* otavite (CdCO3) in R-3c: BEEF-vdW unit-cell parameter a 5.018 Å, c 16.774 Å; vs measured: a = 4.92, c = 16.295 Å (powder XRD)
* KOH in P21/c: vdW-DF2 unit-cell parameter a 6.087 Å, b lattice parameter 4.004 Å, c 8.066 Å, β 114.75 degrees; vs measured: a = 5.947 Å (77 K, neutron powder diffraction, on the paper's own axes)
* pyrochlore Nd2Zr2O7: r2SCANh unit-cell parameter a 10.691 Å; vs measured: a = 10.661 Å (pyrochlore)
* hexagonal perovskite Ba5Nb4O15: DFT-PBE unit-cell parameter a 5.846 Å, c 11.916 Å; vs measured: a = 5.795, c = 11.788 Å (293 K, powder X-ray diffraction)
* CrB-type HfPt: DFT-PBEsol unit-cell parameter a 3.349 Å, b lattice parameter 10.235 Å, c 4.263 Å
* CdCl2-type CoCl2: revTPSS (remark: it relaxed far from the starting structure) unit-cell parameter a 3.545 Å, c 21.382 Å; vs measured: a = 3.544 Å (CdCl2 type)
* sellaite (MgF2): r2SCAN+D4 unit-cell parameter a 4.611 Å, c 3.041 Å; vs measured: a = 4.623, c = 3.052 Å (tetragonal, 298 K)
* CsGeI3 in R3m: BEEF-vdW unit-cell parameter a 8.664 Å, c 11.216 Å; vs measured: a = 8.358, c = 10.61 Å (293 K, diffraction)
* jeppeite (K2Ti6O13) in C2/m: PBE+D3 unit-cell parameter a 15.612 Å, b lattice parameter 3.795 Å, c 9.158 Å, β 99.87 degrees
* vacancy-ordered double perovskite Cs2SnBr6: r2SCAN+D3 unit-cell parameter a 10.840 Å; vs measured: a = 10.79 Å (J1_1 (K2PtCl6 type), diffraction)
* spinel HgCr2Se4: vdW-DF2 unit-cell parameter a 11.231 Å; vs measured: a = 10.753 Å (spinel, 298 K)
* YCrO4 in I41/amd: DFT-PBEsol unit-cell parameter a 7.087 Å, c 6.199 Å; vs measured: a = 7.089, c = 6.281 Å (zircon, 300 K, powder XRD)
* rock-salt ThN: vdW-DF2 unit-cell parameter a 5.292 Å; vs measured: a = 5.16 Å
* KBO2 in R-3c: revPBE unit-cell parameter a 13.042 Å, c 7.886 Å; vs measured: a = 12.79, c = 7.33 Å
* orthorhombic Sb2Se3 in Pnma: DFT-PBEsol unit-cell parameter a 11.814 Å, b lattice parameter 3.980 Å, c 11.329 Å; vs measured: a = 11.781, b = 3.977, c = 11.631 Å (powder X-ray diffraction, on the paper's own axes)
* Cs2CuCl4 in Pnma: PBE+D3 unit-cell parameter a 9.814 Å, b lattice parameter 7.602 Å, c 12.280 Å; vs measured: a = 9.65, b = 7.48, c = 12.35 Å (orthorhombic, 0.3 K, Pnma setting, quoted from earlier diffraction work, on the paper's own axes)
* monazite-type SrSeO4: r2SCAN+rVV10 unit-cell parameter a 6.830 Å, b lattice parameter 7.308 Å, c 8.628 Å, β 127.24 degrees; vs measured: b = 7.34 Å (single crystal, single-crystal X-ray diffraction, on the paper's own axes)
* BiVO2(SeO3)2 in P21/c: rev-vdW-DF2 unit-cell parameter a 6.811 Å, b lattice parameter 7.171 Å, c 27.204 Å, β 90.39 degrees
* α-TeO2 in P41212: vdW-DF2 unit-cell parameter a 5.066 Å, c 7.740 Å; vs measured: a = 4.81, c = 7.613 Å (paratellurite, tetragonal)
* Tl2CdSnSe4 in I-42m: r2SCAN+D4 unit-cell parameter a 8.169 Å, c 6.986 Å; vs measured: a = 8.048, c = 6.857 Å (X-ray diffraction)
* TiCl4 in P21/c: BLYP (remark: it relaxed far from the starting structure) unit-cell parameter a 17.601 Å, b lattice parameter 11.606 Å, c 17.639 Å, β 102.08 degrees
* Zr3Al in Pm-3m: optB88-vdW unit-cell parameter a 4.370 Å; vs measured: a = 4.373 Å (L1_2)
* Na2SiO3 in Cmc21: r2SCAN+rVV10 unit-cell parameter a 10.481 Å, b lattice parameter 6.041 Å, c 4.772 Å; vs measured: a = 10.43, b = 6.02, c = 4.81 Å (diffraction, on the paper's own axes)
* braunite Mn7SiO12: optB88-vdW unit-cell parameter a 9.488 Å, c 18.667 Å; vs measured: a = 9.432, c = 18.703 Å (cell quoted from de Villiers)